Calculated properties

crystal & space group & system & theory & remark & result & lab value \\
\hline
HfSnTe4 & Imma & - & MACE-MPA-0 (machine-learned potential) & - & minimum optical phonon frequency ω$_{min}$ at the Γ point (imaginary modes negative) 20.14 cm^-1 & - \\
antiperovskite Fe$_3$GaC & - & - & PBEsol & - & net magnetization 0.62 μB per atom & - \\
ordered NiGe$_{0.5}$Si$_{0.5}$ & Pmm2 & biaxial ε$_∥$ = +2%, (001) plane & PET-OMat-S (machine-learned potential) & - & strain energy E$_s$ 7.227 meV/atom; average in-plane stress (tensile positive) 4.513 GPa & - \\
spinel ZnRh$_2$O$_4$ & - & - & PBE & - & calculated band gap 0.86 eV & band gap 2.1 eV (normal spinel, approximate; ligand-field gap) \\
CeRu2Si2 & I4/mmm, #139 & - & PBEsol & - & mean density of states in a window of roughly ±0.2 eV centred on E$_F$ 1.127 states/eV per atom; spin polarization around the Fermi energy 21.53 %; maximum local spin moment 0.227 μ_B & - \\
YScSi$_2$O$_7$ & C2 & - & PBE & - & E$_{form}$ -3.19 eV per atom & - \\
ordered In$_{0.5}$Al$_{0.5}$O & P6$_3$/mmc & - & PBEsol & without LO-TO splitting & highest Γ-point phonon frequency 667 cm^-1 & - \\
ordered LiCl$_{0.75}$Br$_{0.25}$ & Cmmm & ε_[100] = -1%, uniaxial & PBE & - & unit-cell parameter a 7.338 Å; lattice constant b 10.52 Å; lattice constant c 3.711 Å; ρ$_{calc}$ 2.482 g/cm³; average nearest-neighbor distance ⟨d$_{NN}$⟩ 2.592 Å; shortest bond length from Cl to its first coordination sphere 2.562 Å & - \\
MgPbO$_2$ & - & 2D slab, under an in-plane biaxial strain of +3% & rSCAN & doubtful & EA 1.90 eV & - \\
TaMnB$_2$ & Amm2 & biaxial ε$_∥$ = +0.75%, (010) plane & PBEsol & - & unit-cell parameter a 3.048 Å; lattice constant b 3.139 Å; lattice constant c 8.203 Å; ρ$_{calc}$ 10.90 g/cm³; average nearest-neighbor distance ⟨d$_{NN}$⟩ 2.041 Å; shortest bond length from B to its first coordination sphere 1.806 Å & - \\
Lu$_2$GaAlS$_5$O & Cm & at the lattice parameters of In$_2$GaAlS$_5$O & r2SCAN & - & calculated direct band gap 1.674 eV & - \\
CuTe$_2$Cl & - & 2D slab & r2SCAN & - & EA 4.12 eV & - \\
CoCu$_3$ & P6$_3$/mmc & - & r2SCAN & - & E$_{form}$ 0.18 eV per atom & - \\
YTaO4 & Cmmm & - & r2SCAN & - & cell volume per atom 13.3 Å³ per atom & YTaO4 (P2/c): volume 12.21 Å³/atom (diffraction) \\
Na2TiO3 & Immm & - & PBE & doubtful: it includes the strain energy of another functional's geometry & E$_{form}$ -2.27 eV per atom & Na2TiO3 (phase not stated): formation enthalpy -1591.2 kJ/mol (298 K) \\
ZrTaTi2Si4 & Cmmm & - & optB88-vdW & - & E$_{form}$ -0.39 eV per atom & - \\
YInSnMoS8 & I-4m2 & at 3 GPa & PBEsol & - & cell volume per atom 23.6 Å³ per atom & - \\
Hf$_2$TaC$_3$ & Immm & - & LAK & - & mean density of states in a window of roughly ±0.2 eV centred on E$_F$ 0.191 states/eV per atom & - \\
calcite-type GaBO$_3$ & - & - & PBE & - & unit-cell parameter a 4.632 Å; lattice constant c 14.43 Å; ρ$_{calc}$ 4.775 g/cm³; average nearest-neighbor distance ⟨d$_{NN}$⟩ 1.514 Å & a = 4.566, c = 14.176 Å (100 K, diffraction) \\
PbSiGe2 & P3m1 & -1.5% uniaxial strain along [0001] & r2SCAN & - & unit-cell parameter a 4.192 Å; lattice constant c 13.66 Å; ρ$_{calc}$ 6.081 g/cm³; average nearest-neighbor distance ⟨d$_{NN}$⟩ 2.490 Å; shortest bond length from Si to its first coordination sphere 2.372 Å; distance from Si to its farthest first-shell neighbor 2.673 Å & - \\
ordered Rb$_{0.6}$Na$_{0.4}$Br & I4/mmm & P = 6 GPa & PBE & - & conduction-band effective mass 0.34 m0 & - \\
Ti$_3$Nb & Imm2 & biaxial ε$_∥$ = -2%, (100) plane & PBE & - & mean density of states in a window of roughly ±0.2 eV centred on E$_F$ 1.248 states/eV per atom; ⟨v$_F$⟩ 2.765 10⁵ m/s; strain energy E$_s$ 12.26 meV/atom; average in-plane stress (tensile positive) -5.300 GPa & - \\
Sc2ReO5 & P4/n & - & r2SCAN+D3(BJ) & - & minimum optical phonon frequency ω$_{min}$ at the Γ point (imaginary modes negative) -37.89 cm^-1 & - \\
TmFe2Al10 & Cmcm, #63 & - & PBE & - & unit-cell parameter a 8.918 Å; lattice constant b 10.10 Å; lattice constant c 8.949 Å & - \\
NiPtSe$_2$ & P-3m1 & - & PBE & - & cell volume per atom 17.3 Å³ per atom & - \\
ordered Hf$_{0.75}$Ti$_{0.25}$O$_2$ & I-42m & ε_[110] = +2.4%, uniaxial & GLLB-SC & - & calculated band gap 5.64 eV & - \\
Ti$_2$InC MAX phase & - & +2.25% axial strain along [11-20] at fixed cross-section & PBEsol & - & average nearest-neighbor distance ⟨d$_{NN}$⟩ 2.333 Å; shortest bond length from Ti to its first coordination sphere 2.106 Å; distance from Ti to its farthest first-shell neighbor 2.129 Å & - \\
FeCo$_2$Ni & Cmmm & biaxial ε$_∥$ = -1.5%, (001) plane & MACE-MPA-0 (machine-learned potential) & - & cell volume per atom 11.0 Å³ per atom & - \\
ordered MoS$_{1.25}$Se$_{0.75}$ & P3m1 & biaxial ε$_∥$ = +1.2%, (0001) plane & optB88-vdW & doubtful: the gap is so narrow that the bands may be inverted & conduction-band effective mass 0.84 m0 & - \\
MgSnS$_2$ & P4mm & - & rev-vdW-DF2 & without LO-TO splitting & highest Γ-point phonon frequency 366 cm^-1 & - \\
Na$_4$Mn$_3$FeO$_8$ & P2/m & - & PBE+U & - & E$_{form}$ -1.97 eV per atom & - \\
Ga$_6$AlP$_2$As$_5$ & R3m & ε_[0001] = -2%, uniaxial & GFN1-xTB (tight binding) & - & cell volume per atom 23.0 Å³ per atom & - \\